When NiF2 (P42/mnm) (on the lattice of VF2) is calculated with PBE (remark: without LO-TO splitting), the highest phonon wavenumber at q = 0 (without LO–TO splitting) is 415 1/cm. We ran LDA on TiTaWMo (Cmm2) (-1.6% biaxial strain in the (010) plane) and found that its lattice parameter a is 3.116 Å, its b-axis length is 4.604 Å, its c lattice constant is 8.621 Å, its volumetric mass density is 13.66 g/cm³, its mean nearest-neighbour (NN) spacing is 2.629 Å and its shortest Ta–neighbor distance in the first coordination shell is 2.682 Å. When Mg2Zn2S3Se (P3m1) is calculated with PW91, the atomic volume is 22.4 Å3/atom. We ran PBEsol on PbCdSn2S4 (C2/m) and found that its shortest Cd–neighbor distance in the first coordination shell is 2.732 Å and its longest Cd bond length in the first coordination shell is 2.760 Å. We ran r2SCAN on tetragonal SrPd$_{2}$Ge$_{2}$ (I4/mmm, #139) and found that its DOS within ~0.2 eV of E$_{F}$ is 0.516 states/eV per atom. When orthorhombic Ni$_{10}$Zn$_{3}$Si$_{3}$ (Amm2, #38) is calculated with PBE, the DOS within ~0.4 eV of E$_{F}$ is 0.508 states/eV per atom. When orthorhombic Sr$_{2}$CuO$_{3}$ (distrontium cuprate) (Immm, #71) (+1.5% uniaxial strain parallel to [010]) is calculated with PBEsol, the DOS within ~0.2 eV of E$_{F}$ is 0.117 states/eV per atom, the elastic strain energy is 1.814 meV per atom and the axial stress under uniaxial loading (tensile positive) is 2.667 GPa. We ran PBE on trigonal Sn$_{3}$Ge$_{5}$ (P3m1, #156) and found that its lattice parameter a is 4.289 Å, its c lattice constant is 14.28 Å, its volumetric mass density is 5.250 g/cm³, its mean nearest-neighbour (NN) spacing is 2.597 Å, its shortest Ge–neighbor distance in the first coordination shell is 2.500 Å and its longest Ge bond length in the first coordination shell is 2.698 Å. When CuNiVO4 (Cmcm) is calculated with PBE+U, the formation energy from the elements is -1.67 eV atom⁻¹. When cubic TiF$_{2}$ (titanium difluoride) (Fm$\bar{3}$m, #225) is calculated with PBE, the atomic volume is 11.7 Å3/atom. When it is measured, the volume is 11.42 Å³/atom (diffraction). We ran PBEsol on Ruddlesden–Popper Ba$_{3}$Sn$_{2}$O$_{7}$ (remark: doubtful) and found that its hole conductivity effective mass (directional harmonic mean) is 2.092 m₀. We ran PBEsol on an atomically thin sheet of HfNbS$_{4}$ (ε$_{biax}$ = +1% in plane) and found that its WF is 5.39 eV. When hexagonal VMoB$_{4}$ (P$\bar{6}$m2, #187) is calculated with PBE, the DOS within ~0.4 eV of E$_{F}$ is 0.318 states/eV per atom. We ran rev-vdW-DF2 on orthorhombic AsN (arsenic nitride) (Cmc2$_{1}$, #36) and found that its Debye temperature from elastic constants is 345.4 K. When rhombohedral Ag$_{2}$TaNbO$_{6}$ (R3, #146) (biaxially strained by -1.5% in the (0001) plane) is calculated with PET-MAD-S 1.6 (machine-learned potential), the atomic volume is 11.9 Å3/atom. When an atomically thin sheet of MoW$_{2}$Te$_{6}$ is calculated with PBEsol, the in-plane ⟨Y$_{2D}$⟩ is 92.84 N/m. When rhombohedral GeSi$_{3}$ (R3m, #160) (biaxially strained by -2% in the (0001) plane) is calculated with GFN1-xTB (tight binding), the atomic volume is 21.9 Å3/atom. When an atomically thin sheet of MgCu$_{2}$O$_{3}$ is calculated with RPBE, the calculated band gap is 0.00 eV. When c-boron phosphide (biaxially strained by +2.25% in the (001) plane) is calculated with PBE, the elastic strain energy is 13.54 meV per atom and the mean in-plane stress σ$_{∥}$ (positive = tensile) is 7.916 GPa. When cubic MgPb$_{2}$TeO$_{6}$ (Fm$\bar{3}$m, #225) (biaxially strained by +1.5% in the (001) plane, cell otherwise fixed) is calculated with PET-OMAD-S (machine-learned potential), the elastic strain energy is 5.159 meV per atom and the mean in-plane stress σ$_{∥}$ (positive = tensile) is 4.056 GPa. We ran LDA on TaNbRu6 (P4/mmm) (+1.6% biaxial strain in the (001) plane) and found that its ε$_{zz}$ (z normal to the (001) plane) is -1.790 %. We ran SCAN on cadmium thiogallate (CdGa$_{2}$S$_{4}$) and found that its formation energy from the elements is -0.82 eV atom⁻¹. When half-Heusler titanium nickel tin (F$\bar{4}$3m, #216) (biaxially strained by +2.25% in the (001) plane) is calculated with rev-vdW-DF2, the lowest q = 0 optical phonon frequency ν$_{opt}$ (minus sign if imaginary) is 196.6 1/cm. When monoclinic Mg$_{5}$ZnO$_{6}$ (P2/m, #10) (sheared by +1.5% between the [001] and [100] axes) is calculated with HSE06, the calculated band gap is 5.19 eV.